First-principles data

With GGA-PBEsol, we obtain for the (010) surface of TaAl in Cmmm (14.8 Å film) a N(E) within ~0.2 eV of EF of 0.522 states/eV per atom.
With LDA, we obtain for the neutral Te vacancy (site 2 of 2) in orthorhombic Ga2Tl2SeTe3 in Fmm2 (supercell size: 32 atoms) a theoretical ε(lowest unoccupied) − ε(highest occupied) of 0.192 eV.
Calculations on the neutral O vacancy (next to 2 Sn) in tetragonal SnZrBa2O6 in P4/mmm (supercell size: 30 atoms) with HSE06@PBE yield a theoretical maximum bandgap in the neighbourhood of the Fermi energy of 2.543 eV and a theoretical ε(lowest unoccupied) − ε(highest occupied) of 2.543 eV. Experimentally, undoped BaZr0.5Sn0.5O3 (alloy, Pm-3m) has a band gap of 4.2 eV (UV-vis diffuse reflectance at room temperature).
Calculations on rhombohedral AlBNSb(11-20) surface in R3m (10.2 Å thick) with GGA-PBEsol yield a work function φ of 4.15 eV.
Calculations on monoclinic ReMoS4 in Pm with LDA+SOC yield a N(E) within ~0.2 eV of EF of 0.466 states/eV per atom.
Calculations on rutile (titanium(IV) oxide) with GGA-PBEsol (remark: doubtful: it includes the strain energy of another functional's geometry) yield a formation energy of -3.11 eV/atom. Experiment gives TiO2 (P42/mnm) a formation enthalpy of -944.75 kJ/mol (rutile, 298.15 K, oxygen combustion calorimetry).
With LDA, we obtain for a slab cut parallel to the (010) plane of calcium difluoride (approx. thickness 8 Å, Cl instead of the outermost F) a theoretical VBM–CBM gap of 3.11 eV.
Calculations on a sheet of GeSb2Te4 with MS2 yield a theoretical maximum bandgap in the neighbourhood of the Fermi energy of 0.721 eV and a theoretical ε(lowest unoccupied) − ε(highest occupied) of 0.721 eV.
With PET-OMAD-S (machine-learned potential), we obtain for trigonal ordered InP0.5Sb0.5 in P3m1 a stiffness matrix element C44 of 17.89 GPa, a Hill-averaged Poisson ratio of 0.314, a vL (polycrystal) of 3.830 km s⁻¹, a transverse sound velocity vt of the polycrystalline aggregate of 1.994 km s⁻¹ and a θD^el of 214.4 K.
With SevenNet-0 (machine-learned potential), we obtain for Sn on the Ge site (site 2 of 2) in Mg6Cu16Si7-type Ni16Hf6Ge7 (on 1 of 7 sublattice sites) a ΔE_sub of 0.61 eV.
Calculations on monoclinic Zr5HfN6(100) surface in C2/m (13.8 Å thick) with GGA-PBE (remark: doubtful: the k-mesh, or the interpolation on it, may be too coarse) yield a N(E) within ~0.2 eV of EF of 0.364 states/eV per atom.
With GGA-PBEsol, we obtain for orthorhombic ordered W0.6Mo0.4(010) surface in Fmmm (6.7 Å thick) a N(E) within ~0.2 eV of EF of 0.976 states/eV per atom.
With GGA-PBE, we obtain for Mn2VPO7 in Cm an average volume per atom of 12.1 Å³/atom.
Calculations on the neutral Mo vacancy in hexagonal MoTiSe4 in P-6m2 (24-atom simulation cell, with respect to the elemental phases) with PBE+D3(BJ) yield a formation energy E_f of 5.26 eV.
Calculations on monoclinic Ge2SiN4 in P21/m with LDA yield an average volume per atom of 11.6 Å³/atom.
With optB86b-vdW, we obtain for a freestanding sheet of orthorhombic ordered W0.5Mo0.5Te2 in Pmn21 (N = 3 layers) a N(E) within ~0.2 eV of EF of 0.259 states/eV per atom.
Calculations on a neutral In vacancy in CuInSnO4 in Imma (28-atom cell, from the pure elements) with LDA (remark: doubtful: it includes the strain energy of another functional's geometry) yield a formation energy E_f of 4.73 eV.
Calculations on W on the Zr site (site 3 of 3) in monoclinic Al2Zr5C3 in C2/m (on 1 of 15 sublattice sites) with GGA-PBE (remark: doubtful: it includes the strain energy of another functional's geometry) yield a ΔE_sub of 0.95 eV.
Calculations on monoclinic ordered Zr0.5Ti0.5O2(100) surface in C2/m (18.2 Å thick) with GGA-PBEsol yield a conduction band minimum below the vacuum level of 4.30 eV.
Calculations on Ga on the Al site in monoclinic AlVLi2O4 in P2/m (on 1 of 4 sublattice sites) with GGA-PBE yield a theoretical maximum bandgap in the neighbourhood of the Fermi energy of 1.915 eV and a theoretical ε(lowest unoccupied) − ε(highest occupied) of 0.000 eV.
Calculations on Ru on the Co site in rhombohedral NiCoSi4 in R-3m (on 1 of 4 sublattice sites) with GGA-PBE yield a N(E) within ~0.4 eV of EF of 0.230 states/eV per atom.
With MACE-MPA-0 (machine-learned potential), we obtain for common salt an average volume per atom of 23.3 Å³/atom. Measurements on it find a volume of 21.99 Å³/atom (293 K, diffraction).
Calculations on monoclinic Al3PAsSb(010) surface in Cm (6.1 Å thick) with r²SCAN yield a valence band maximum below the vacuum level of 5.51 eV.
With SevenNet-l3i5 (machine-learned potential), we obtain for Cl on the N site in rhombohedral Ti4C3N in R-3m (on 1 of 4 sublattice sites) a ΔE_sub of 2.26 eV.
Calculations on Hf2TiCN2 in P-3m1 with PET-OMat-S (machine-learned potential) yield a Hill shear modulus of 163.5 GPa, a modulus of elasticity (Hill average) of 401.4 GPa, a stiffness matrix element C11 of 458.6 GPa, a stiffness matrix element C12 of 137.2 GPa, a stiffness matrix element C13 of 142.2 GPa and a stiffness matrix element C33 of 449.3 GPa.
With GGA-PBEsol, we obtain for Ca on the Ba site (12-fold site) in trigonal Nb2SrBa3O9 in P-3m1 (on 1 of 6 sublattice sites) a ΔE_sub of 0.90 eV.
Calculations on orthorhombic bismuth orthophosphate(001) surface in Cmcm (10.8 Å thick) with GGA-PBEsol yield a theoretical Eg (direct) of 3.876 eV.
Calculations on monoclinic ZnHgBeTe3(010) surface in Cm (8.5 Å thick) with HSE06@PBE yield a theoretical Eg (direct) of 2.337 eV.
Calculations on a neutral Ti antisite on the Mo site in trigonal MoTiN2 in P-3m1 ((0001) biaxial strain ε = +0.5%, 36-atom cell, relative to the pure elements) with GGA-PBE yield a formation energy E_f of -1.82 eV.
Calculations on B19 IrW with GGA-PBEsol yield an average volume per atom of 14.7 Å³/atom. As measured, it has a volume of 14.78 Å³/atom (diffraction).
With RPBE, we obtain for F substituting for O (next to 2 Zr) in Ba2HfZrO6 in P4/mmm (1 in 18) (remark: doubtful) a total magnetic moment per cell of 0.214 Bohr magnetons and a largest local magnetic moment (spin contribution) of 0.043 Bohr magnetons.
With r²SCAN, we obtain for C substituting for N in Li4NH in C2/c (1 in 4) a lattice parameter a of 7.254 angstrom, a b lattice parameter of 10.01 angstrom, a unit-cell edge length c of 4.987 angstrom, a mean dopant–neighbour distance over the 8 closest atoms of 2.151 angstrom and a volumetric strain based on volume per atom of 3.482 %.